{"compound": "Na₃SI", "space_group": "Pnma", "system": "(001) slab", "method": "r2SCAN+rVV10", "surface energy [J/m2]": 0.38}
{"compound": "Zn₈Fe₄(NO₄)(PO₄)₇", "space_group": "P1", "method": "r2SCAN+U", "density [g/cm³]": 4.00, "energy above competing phases [meV/atom]": 100}
{"compound": "ThAl₄Si₂", "space_group": "Cmmm", "method": "r2SCAN+rVV10", "density [g/cm³]": 5.30, "energy above competing phases [meV/atom]": 33, "cohesive energy [eV/atom]": 4.67, "states at Fermi level [per eV per atom]": 0.38}
{"compound": "Y₁₆Hf₁₅GeO₅₆", "space_group": "R3̄m", "method": "HSE06 hybrid DFT", "computed band gap [eV]": 4.83}
{"compound": "BiGeTe₃", "space_group": "P3̄1m", "method": "r2SCAN meta-GGA", "density [g/cm³]": 6.14, "energy above competing phases [meV/atom]": -37, "cohesive energy [eV/atom]": 2.79}
{"compound": "SrB₂O₄ (strontium metaborate)", "space_group": "Pbcn", "method": "r2SCAN meta-GGA", "volume [Å³/atom]": 12.3, "experiment": "volume = 12.26 Å³/atom (293 K, diffraction)"}
{"compound": "BaGa₂Se₄", "space_group": "Cccm", "method": "r2SCAN+rVV10", "formation energy [eV/atom]": -1.27}
{"compound": "Gd₃BiO₃", "space_group": "C2/m", "system": "(100) slab", "method": "r2SCAN meta-GGA", "adsorption energy of whole H2 in r2SCAN [eV]": -0.11}
{"compound": "CuMg₂BS₄", "space_group": "I4̄", "method": "r2SCAN meta-GGA", "volume [Å³/atom]": 18.0}
{"compound": "CoNi8", "space_group": "I4/mmm", "method": "r2SCAN+rVV10", "shear modulus [GPa]": 115, "Young's modulus [GPa]": 297}
{"compound": "BaCuTe₂", "space_group": "P2₁/c", "method": "r2SCANh", "computed band gap [eV]": 0.14}
{"compound": "L12 zirconium trialuminide", "system": "(111) slab", "method": "r2SCAN+rVV10", "surface energy [J/m2]": 1.27}
{"compound": "Na2Zn(PO4)(OH)", "space_group": "P21/c", "system": "(100) surface", "method": "r2SCAN meta-GGA", "ionization energy [eV]": 6.71}
{"compound": "CuMnTe₄O₁₀", "space_group": "P4₂/nbc", "system": "(110) slab", "method": "r2SCAN+U", "surface energy [J/m2]": 0.48}
{"compound": "Lu₆Ge₄O₁₇", "space_group": "P2/c", "system": "V_Lu⁰, Lu-rich", "method": "r2SCAN meta-GGA", "formation energy [eV]": 13.87}
{"compound": "Ca₂AlF₇", "space_group": "Pnma", "method": "a hybrid's calculation of manganese's light (HSE06 ΔSCF on r2SCAN+U's structure, scaled to measurement)", "energy of Mn²⁺'s emission [eV]": 2.321}